Computed values

rev-vdW-DF2 gives Ge2As (R-3m, no. 166) a density of 5.22 g/cm³, an energy above competing phases of 33 meV/atom and a states at Fermi level of 0.08 per eV per atom.
DFT-HSE06 gives Lu3ScO6 (R-3, no. 148) a magnetic moment of 0.00 μB per atom.
DFT-r2SCAN gives LiIrB (Fddd, no. 70) (ISPIN = 1) a computed band gap of 0.00 eV.
DFT-r2SCAN gives KNaSe (Pnma, no. 62) a volume of 28.0 Å³ per atom. Experiment gives it a volume of 28.00 Å³/atom (diffraction).
r²SCAN+rVV10 predicts that Li2Fe5S8 (P2, no. 3) has a density of 3.09 g/cm³ and a cohesive energy of 4.21 eV/atom.
DFT-PBEsol gives ThAu2In (Fm-3m, no. 225) a magnetic moment of 0.00 μB per atom.
r²SCAN+rVV10 predicts that MgAlH4(BH4) (P2, no. 3) has a computed band gap of 3.80 eV.
DFT-r2SCAN gives UGeS (P4/nmm, no. 129) a magnetic moment of 0.00 μB per atom.